First-principles data

DFT-r2SCAN run on A15 Mo3Sn in Pm-3n finished: volume per atom = 17 Å³ per atom
DFT-PBEsol run on CsRbSbF5 in Amm2 finished: heat of formation = -2.6 eV atom⁻¹
DFT-PBEsol run on Ag5AuZn4 in C2 finished: mean Au–neighbor distance (12 nearest neighbors) = 2.833 Å, mean Ag–neighbor distance (12 nearest neighbors) = 2.820 Å
DFT-r2SCAN run on orthorhombic In2Ga3AlP6 in Pmm2 finished: wavenumber of the lowest-lying optical phonon at the Brillouin zone centre (negative if imaginary) = 60.10 cm⁻¹, mean phonon thermal conductivity κph at a temperature of 300 K = 31.84 W/m-K, Tr(κL)/3 at room temperature with zero isotopic mass variance = 32.41 W/m-K
DFT-PBEsol run on triclinic BaAu2SiTe3Se in P1, +0.8% uniaxial strain along [100] finished: ΔE vs. the undeformed cell = 0.148 meV atom⁻¹, uniaxial normal stress (compression negative) = 0.203 GPa
DFT-r2SCAN run on hexagonal ZnS in P6_3mc, at 2.5 GPa finished: wavenumber of the lowest-lying optical phonon at the Brillouin zone centre (negative if imaginary) = 20.18 cm⁻¹, ε∞ (isotropic average) = 5.433, n_avg (long-wavelength limit, mean over directions) = 2.331, birefringence (ne − no) = 0.003; vs expt.: ZnS (F-43m) at ambient pressure: electronic permittivity = 5.13; ZnS (phase not stated) at ambient pressure: refractive index = 2.4 (Ag-activated); ZnS (wurtzite, P63mc) at ambient pressure: size of the birefringence = 0.02
PET-OMat-S (machine-learned potential) run on trigonal Cd5HgTe6 in P31m finished: compression modulus = 32 GPa
DFT-r2SCAN run on triclinic Cd2HgS2Se in P1 finished: wavenumber of the lowest-lying optical phonon at the Brillouin zone centre (negative if imaginary) = 26.23 cm⁻¹
DFT-r2SCAN run on AuCd2Ga in R3m finished: heat of formation = 0.0 eV atom⁻¹
DFT-PBEsol run on AlN in F-43m, -1% biaxial strain in the (001) plane finished: ΔE vs. the undeformed cell = 1.867 meV atom⁻¹, average in-plane stress (tensile positive) = -2.847 GPa
PBEsol+D3(BJ)-ATM run on tetragonal MgScNS in P4/mmm finished: volume per atom = 14 Å³ per atom
DFT-r2SCAN run on ScNbO4 in F-43m finished: heat of formation = -3.1 eV atom⁻¹